Formula	Space group	Case	expt.	Method	Remark	Result
SrPt2Ge2	P4/nmm	-	-	r2SCAN+rVV10, for the best-conducting or the mean polarisation	above a zero of ε1 at 3.51 eV that is too damped to count	energy ħω_pl of the lowest plasma resonance (highest-conductivity or mean polarisation) 14.51 eV
LiUNbO6	P21/c	-	-	DFT-r2SCAN	-	density ρ 5.89 g cm⁻³; energy above the lowest-energy combination of other phases -14 meV per atom; cohesive energy per atom 6.40 eV atom⁻¹
LiVO3	R3c	-	LiVO3 (C2/c): band gap = 3.1 eV (powder, 295 K, diffuse reflectance)	DFT-HSE06	-	calculated minimum direct band gap 4.06 eV
SrAgBi2O6	Cmmm	wavelength: 633, thickness: 200	-	DFT-PBEsol	-	b* -5; CIELAB chroma C*ab 6; solar absorptance of a flat surface 75 %; daylight transmittance at a film thickness of 200 nm 4 %; spectral width of the hyperbolic region 0.00 eV; polarization contrast in reflectance at 633 nm 6 points
RbAg2PO4	I-42m	-	-	DD-r2SCANH with spin-orbit coupling	-	calculated bandgap energy 4.13 eV
Li3MoF6	P-3c1	-	-	r2SCAN+U	-	ΔHf -3.04 eV atom⁻¹
RaWO4	I41/amd	-	-	DFT-r2SCAN	-	magnetization M 0.00 μB per atom
CuI	R-3m	-	CuI (cubic (Td)): electron mass = 0.3 m_e (single crystal)	r2SCAN+D4	-	DOS effective mass of electrons mde 0.26 mₑ; minimum interband spacing to the next-higher band over near-edge electron states 0.42 eV; effective electron mass mn* in the direction of lowest mass 0.26 mₑ; electron effective mass in the heaviest direction 0.30 mₑ; CB to CB+1 separation ΔE at the CBM k-point 0.49 eV; m*_DOS,h 1.99 mₑ
Bi4I3Br	Cmc21	-	-	r2SCAN+rVV10	-	electron effective mass 0.28 mₑ
Rh3In2Se2	R-3m	-	-	linear response in r2SCAN	-	dimensionless e-ph coupling constant 0.51
Na2TiF6	P321	-	Na2TiF6 (hexagonal, P-3m1): density = 2.78 g/cm³	DFT-r2SCAN	-	density ρ 2.80 g cm⁻³; energy above the lowest-energy combination of other phases -52 meV per atom; cohesive energy per atom 4.81 eV atom⁻¹
NaLaGeSe4	I222	-	-	r2SCAN+rVV10	-	V/N 26.6 Å3/atom
CuMg2I2Br3	P21/m	-	-	r2SCAN+rVV10	-	ΔHf -1.22 eV atom⁻¹
Li6SrCa2O6	R-3	-	-	DFT-r2SCAN	-	density ρ 3.09 g cm⁻³; energy above the lowest-energy combination of other phases 49 meV per atom; cohesive energy per atom 4.56 eV atom⁻¹
RhZr3Te3	P63/m	-	-	r2SCAN+rVV10	the magnetic order is undecided	largest atom-resolved magnetic moment 0.20 μ_B; μ_0M_s 0.07 T; abs(P(EF)) 5 %; min(E_non-FM) − EFM 3 meV per magnetic atom
Rb2BiH	Cmcm	-	-	HSE06 with spin-orbit coupling	-	calculated bandgap energy 0.91 eV
BaO	P4/nmm	-	-	DFT-HSE06	-	magnetization M 0.00 μB per atom
Th3SiC	Cmcm	-	-	PET-OMat, quasi-harmonic to first order (on a structure that the potential relaxed and DFT didn't)	-	direction-averaged linear CTE at room temperature (MLIP) 6.6 ppm/K; Grüneisen γ (300 K, ML potential) 0.93; αa(300 K) from a machine-learned interatomic potential -2.3 ppm/K; b-axis CTE at room temperature (ML potential) 18.5 ppm/K; axial thermal expansivity (1/c)(dc/dT) at room temperature from an ML potential 3.6 ppm/K
LiOH·H2O	Pma2	-	LiOH(H2O) (C2/m): formation enthalpy = -788 kJ/mol, or -1.36 eV/atom	rev-vdW-DF2	-	ΔHf -1.30 eV atom⁻¹
LiBeGe	P4/nmm	-	-	r2SCAN+rVV10	-	V/N 14.0 Å3/atom
SrNbO3F	Cmc21	-	-	DFT-PBEsol	-	density ρ 4.82 g cm⁻³
CaCdSb2	P4/nmm	wavelength: 633, thickness: 10	-	r2SCAN+rVV10, from the optical spectrum	-	intraband plasma frequency 4.44 eV
SrBiO2Br	Cmcm	-	volume = 20.88 Å³/atom (diffraction)	DFT-HSE06	-	V/N 21.4 Å3/atom
LiZnGa2	P4/mmm	-	-	DFT-PBEsol	-	electrical resistivity at 300 K 6.5 micro-ohm cm
LaFe2Ge2	I4/mmm	-	-	DFT (LDA)	-	V/N 16.2 Å3/atom
ReB6	P-6m2	-	-	PBEsol, quasi-harmonic to first order	-	average linear thermal expansion coefficient at room temperature (PBEsol) 4.6 ppm/K; average αL (PBEsol, 300–1000 K) 6.6 ppm/K; mode-averaged Grüneisen parameter at room temperature calculated with the PBEsol functional 1.22
Re3As7	Im-3m	-	volume = 16.55 Å³/atom (diffraction)	PBEsol, at 300 K with vibrations	-	PBEsol volume at room temperature including vibrational effects 16.85 Å3/atom
GaGeTe	P-3m1	-	GaGeTe (rhombohedral, R-3m): density = 5.3 g/cm³ (directly measured, below X-ray density)	r2SCAN+rVV10	-	density ρ 5.41 g cm⁻³; energy above the lowest-energy combination of other phases 0 meV per atom; cohesive energy per atom 3.48 eV atom⁻¹
TlCrO3	R3c	-	-	r2SCAN+U+rVV10	-	calculated minimum direct band gap 1.45 eV
LaB5C	P4mm	-	-	DFT-r2SCAN	-	magnetization M 0.00 μB per atom
GaAsBr	P-3m1	-	-	HSE06 with spin-orbit coupling	-	difference between the direct and fundamental band gaps (HSE06+SOC) 0.03 eV; HSE06 energy gap without minus with spin-orbit interaction 0.14 eV
Cs2Re2S5	R-3c	-	-	r2SCAN+rVV10 with independent particles and HSE06's gap	-	independent-particle electronic dielectric constant 6.13; variation of the optical absorption onset with polarisation 0.07 eV; theoretical maximum solar cell efficiency for a film 500 nm thick 19.4 %; abs. coeff. (589 nm) 0.88 per μm